Computed values

* O<sub>6</sub>Si<sub>2</sub>Ti (space group P-31m): r2SCAN+rVV10 formation energy per atom -3.06 eV/atom
* zircon-type lutetium phosphate: GGA-PBEsol formation energy per atom -3.10 eV/atom; vs measured: formation enthalpy = -1956 kJ/mol (powder, 298.15 K, oxide-melt solution calorimetry)
* GaLuSSe<sub>2</sub>TeZn (space group P1): PET-MAD-S 1.6 (machine-learned potential) formation energy per atom -1.04 eV/atom
* AgCuIn2SSeTe2 (space group P1): r2SCAN+D4+SOC formation energy per atom -0.44 eV/atom